DFT results

Q: What does r2SCAN give for Gd3CCl3 (I4132)?
A: The atomic volume is 22.4 Å^3/atom.
Measurements on Gd3CCl3 (I4132) find a volume of 22.09 Å³/atom (diffraction).

Task: estimate the r2SCAN result for AuSi3Sr2Zn4 (#115).
Answer: average QTAIM atomic volume of Sr 18.1 Å3, average QTAIM atomic volume of Au 24.9 Å3, average QTAIM atomic volume of Zn 16.0 Å3 and average QTAIM atomic volume of Si 22.8 Å3

Q: What does r2SCAN give for GaO6PtTa (#102)?
A: The main component Vzz of the EFG tensor at Ga is 1.96 ×10²¹ V/m², the asymmetry parameter of the electric field gradient at Ga is 0.65, the magnitude of e²qQ/h at the Ga site is 8.10 MHz, the highest Ga NQR frequency is 4.33 MHz, the main component Vzz of the EFG tensor at Ta is -14.4 ×10²¹ V/m² and the asymmetry parameter of the electric field gradient at Ta is 0.71.

Task: estimate the r2SCAN result for CrMnIrAl (F-43m).
Answer: CIE 1976 lightness 76, a* -1, b* coordinate in CIELAB colour space 11 and C* 11

Q: What does r2SCAN give for hexagonal Gd2O3 (P-3m1)?
A: The TN is 3.6 K, the magnetic transition temperature from mean-field theory (MFT) is 9.2 K, the θCW is -29 K, the spin wave (SW) bandwidth WSW is 1.4 meV, the maximum magnon velocity v_max is 0.58 km s⁻¹ and the slowest magnon speed is 0.08 km s⁻¹.
Experimentally, Gd2O3 (Ia-3) has a Curie-Weiss temperature of -17 K. Experimentally, Gd2O3 (cubic, Ia-3) has a Néel temperature of 1.6 K (approximate).

Task: estimate the r2SCAN result for LiCu3TiSe4 (P-43m).
Answer: main component Vzz of the EFG tensor at Li 0.00 ×10²¹ V/m², main component Vzz of the EFG tensor at Cu -1.12 ×10²¹ V/m², asymmetry parameter of the electric field gradient at Cu 0.00, magnitude of e²qQ/h at the Cu site 5.94 MHz, highest Cu NQR frequency 2.97 MHz and main component Vzz of the EFG tensor at Ti 0.00 ×10²¹ V/m²

Q: What does r2SCAN give for Hf6N (P-31c)?
A: The D(EF) is 0.65 per eV per atom.

Q: What does r2SCAN give for Al2Cu2PtRhTi2 (#115) (remark: metallic, and in good metals electrons carry most of the heat)?
A: The electronic thermal conductivity from the Wiedemann–Franz law at room temperature is 11 W/mK, the bulk-to-shear modulus ratio is 3.59, the speed of sound (longitudinal) is 5.38 km s⁻¹, the transverse sound velocity is 2.42 km s⁻¹, the vm is 2.73 km s⁻¹, the Debye temperature is 337 K and the amorphous limit of the lattice thermal conductivity is 0.98 W/mK.

Task: estimate the r2SCAN result for AlMn2Pt9 (#123).
Answer: D(EF) 0.75 per eV per atom

Task: estimate the r2SCAN result for CoSb4SnTi10 (#97).
Answer: magnitude of the Co spin magnetic moment with spin-orbit coupling 1.57 μ_B and total spin magnetic moment with spin-orbit coupling 1.64 μB per formula unit

Q: What does r2SCAN give for Ga2Ni5Sb (#139)?
A: The main component Vzz of the EFG tensor at Ga is -4.15 ×10²¹ V/m², the asymmetry parameter of the electric field gradient at Ga is 0.00, the magnitude of e²qQ/h at the Ga site is 17.1 MHz, the highest Ga NQR frequency is 8.57 MHz, the main component Vzz of the EFG tensor at Sb is 4.05 ×10²¹ V/m² and the asymmetry parameter of the electric field gradient at Sb is 0.00.

Q: What does r2SCAN give for TiPtZn (P-62m)?
A: The imaginary part of the interband dielectric function at 0.5 eV is 46, the imaginary part of the interband dielectric function at 0.75 eV is 34, the imaginary part of the interband dielectric function at 1 eV is 38, the imaginary part of the interband dielectric function at 1.25 eV is 29, the imaginary part of the interband dielectric function at 1.5 eV is 30 and the imaginary part of the interband dielectric function at 2 eV is 26.